GaVZr (P4/nmm, tetragonal) (at the lattice parameters of ZrVSi) was studied in DFT-HSE06, where its min. optical phonon freq. at Γ (imag. as negative) equals 116.6 1/cm. Within SG4, rock-salt HfC (Fm3̄m, cubic) (ε_biax = +1% in the (111) plane) is found to have a min. optical phonon freq. at Γ (imag. as negative) of 436.3 1/cm. Within DFT-HSE06, AuPt₅ (P4/mmm, tetragonal) is found to have a min. optical phonon freq. at Γ (imag. as negative) of 52.58 1/cm. Within SevenNet-l3i5 (machine-learned potential), Sr3Lu2Ag2O5Se2 (I4/mmm) is found to have a shear modulus (VRH average) of 33.76 GPa, a VRH Young's modulus of 88.36 GPa, an elastic constant C11 of 141.2 GPa, an elastic constant C12 of 84.98 GPa, an elastic constant C13 of 43.83 GPa and an elastic constant C33 of 95.52 GPa. CoRhCaP₂ (I4̄m2, tetragonal) (+3% shear, axes [110] and [001]) was studied in MACE-MPA-0 (machine-learned potential), where its E(ε) − E(0) equals 2.444 meV per atom and its shearing stress equals 1.766 GPa. Within DFT-r2SCAN, Cs2HgClBr3 (Immm) (-1% biaxial strain in the (100) plane) is found to have a calculated band gap of 1.59 eV. FeB (Cmcm) (+6.75% shear strain between [100] and [001]) was studied in DFT-PBEsol, where its N(E) within ~0.2 eV of E_F equals 0.810 states/eV per atom, its average Fermi velocity equals 2.462 10⁵ m/s, its spin polarization near E_F equals -55.84 %, its largest atomic spin magnetic moment equals 1.158 μB, its E(ε) − E(0) equals 25.01 meV per atom and its shearing stress equals 15.35 GPa. When unstrained FeB (Pnma) is measured, the ordered moment is 1.1 μB (for Fe, 4 K, magnetisation). Within DFT-HSE06, SnCuBa (P6̄m2, hexagonal) is found to have a N(E) within ~0.2 eV of E_F of 0.509 states/eV per atom, an average Fermi velocity of 5.571 10⁵ m/s, a shear modulus (VRH average) of 12.88 GPa, a VRH Young's modulus of 34.90 GPa, an elastic constant C11 of 62.99 GPa and an elastic constant C12 of 50.75 GPa.